{"formula": "BaV3O8", "sg": "C2/m", "case": "+1% biaxial strain in the (001) plane", "xc": "PET-OMat-S (machine-learned potential)", "E_strain [meV per atom]": 0.881, "average in-plane stress (tensile positive) [GPa]": 0.856}
{"formula": "zinc orthosilicate-V", "sg": "#74", "case": "(001) in-plane biaxial strain of -3%", "xc": "PBEsol", "cell volume per atom [Å^3/atom]": 9.7, "measured": "unstrained Zn2SiO4 (Imma): volume 9.90 Å³/atom (diffraction)"}
{"formula": "AuCu3-type YSn3", "sg": "#221", "xc": "PBEsol", "remark": "doubtful", "DOS near EF (about ±0.2 eV) [states/eV per atom]": 0.485, "avg. Fermi velocity vF [10⁵ m/s]": 7.195}
{"formula": "Cs2BaZn2S4", "sg": "#12", "case": "keeping the Cs2BaZn2Se4 lattice", "xc": "HSE06", "calculated lowest direct band-gap energy E_dir [eV]": 3.139}
{"formula": "MgB4", "sg": "Pnma", "case": "+3.6% biaxial strain in the (001) plane", "xc": "HSE06", "cell volume per atom [Å^3/atom]": 9.2, "measured": "unstrained MgB4 (Pnma): volume 9.04 Å³/atom (diffraction)"}
{"formula": "Ti3MoPd2", "sg": "#164", "xc": "MACE-MPA-0 (machine-learned potential)", "C44 [GPa]": 28.97, "polycrystalline Poisson's ratio ν (Hill average)": 0.410, "vL (polycrystal) [km s⁻¹]": 5.108, "polycrystalline transverse sound velocity [km s⁻¹]": 1.996, "Debye temperature (elastic) [K]": 268.9}
{"formula": "Na2CdBr4", "sg": "#65", "case": "[001] axis strained uniaxially by -1.5%", "xc": "HSE06+BSE", "50th-percentile optical transition energy [eV]": 7.314}
{"formula": "Rh4AuSn3", "sg": "#123", "xc": "vdW-DF-cx", "remark": "doubtful: it includes the strain energy of another functional's geometry", "formation energy [eV/atom]": -0.29}
{"formula": "Gd6GeTe3Se2", "sg": "#12", "xc": "PBEsol", "remark": "not the ground state; without LO-TO splitting", "highest-frequency Γ mode without LO–TO splitting [cm-1]": 190}
{"formula": "Al6Pb5", "sg": "#167", "xc": "HSE06", "remark": "doubtful: it includes the strain energy of another functional's geometry", "formation energy [eV/atom]": 0.28}
{"formula": "RbBrCl2", "sg": "#166", "case": "(0001) in-plane biaxial strain of +1%", "xc": "HSE06", "lattice parameter along the a axis [Å]": 6.237, "unit cell dimension c [Å]": 11.66, "density [g/cm^3]": 2.996, "average nearest-neighbour interatomic distance [Å]": 2.649, "minimum first-shell coordination distance d_min of Br [Å]": 2.381, "first-shell Br bond distance (max.) [Å]": 2.381}
{"formula": "Y4AlP5", "sg": "I4/m", "xc": "PET-OMAD-S (machine-learned potential)", "C44 [GPa]": 36.82, "polycrystalline Poisson's ratio ν (Hill average)": 0.261, "vL (polycrystal) [km s⁻¹]": 6.093, "polycrystalline transverse sound velocity [km s⁻¹]": 3.466, "Debye temperature (elastic) [K]": 415.5}
{"formula": "RhAgP2O8", "sg": "#12", "case": "(001) in-plane biaxial strain of +2%", "xc": "PBEsol+DMFT", "largest long-lived d-shell local moment in the paramagnetic state [μ_B]": 0.041, "largest equal-time local magnetic moment of any d shell [μ_B]": 1.078}
{"formula": "W2MnPd9", "sg": "#123", "xc": "LDA", "DOS near EF (about ±0.4 eV) [states/eV per atom]": 0.957, "spin polarisation in the vicinity of the Fermi level [%]": -1.53, "maximum site-projected spin moment [μ_B]": 3.951}
{"formula": "HfTiV2Si4", "sg": "#47", "xc": "r²SCAN", "calculated VBM–CBM gap [eV]": 0.00}
{"formula": "C2N2O6S2", "sg": "#15", "case": "P = 1.5 GPa", "xc": "HISS", "effective mass of electrons [m_e]": 3.34}